Computed values

[PET-OMat-S+D3(BJ) (machine-learned potential)] Bi2SSe2 [#12]: bulk modulus B_0 = 36 GPa
[DFT-PBEsol] Ti3Mo2Zn [#123]: bulk modulus B_0 = 152 GPa
[DFT-PBEsol] Mg4NbPd5 [#123]: bulk modulus B_0 = 121 GPa
[SevenNet-l3i5 (machine-learned potential)] Fe15GaGe4 [#123]: bulk modulus B_0 = 169 GPa
[PET-OMat-S (machine-learned potential)] Fe4CoGa [#123]: bulk modulus B_0 = 135 GPa
[DFT-PBEsol] ordered Mg0.4Hg0.2Zn0.4Te [#44]: bulk modulus B_0 = 42 GPa
[PET-OMat-S (machine-learned potential)] Ba3ZrFe2O9 [#164]: bulk modulus B_0 = 122 GPa
[r2SCAN+D3(BJ)] InSe [#8]: bulk modulus B_0 = 26 GPa; vs measured: InSe (3-layer polytype, R3m): bulk modulus = 24 GPa (single crystal, single-crystal X-ray diffraction under pressure)
[MACE-MPA-0 (machine-learned potential)] Ti3InS6 [#148]: bulk modulus B_0 = 21 GPa
[DFT-PBEsol] GaAlTe3 [Cc]: bulk modulus B_0 = 28 GPa
[rVV10] TaSn3SSe7 [#6]: bulk modulus B_0 = 33 GPa
[DFT-PBEsol] InGa2AsSb2 [#8]: bulk modulus B_0 = 54 GPa
[PET-OMat-S (machine-learned potential)] Zn4Sn4PNAs6 [#1]: bulk modulus B_0 = 58 GPa
[SevenNet-0 (machine-learned potential)] GdTi2Ir2 [#69] (remark: doubtful: it relaxed to a cell whose proportions differ from the given one's by over 8%): bulk modulus B_0 = 146 GPa
[optPBE-vdW] BaPdSeS [#11]: bulk modulus B_0 = 38 GPa
[DFT-PBEsol] CaPdAgZn [#160]: bulk modulus B_0 = 55 GPa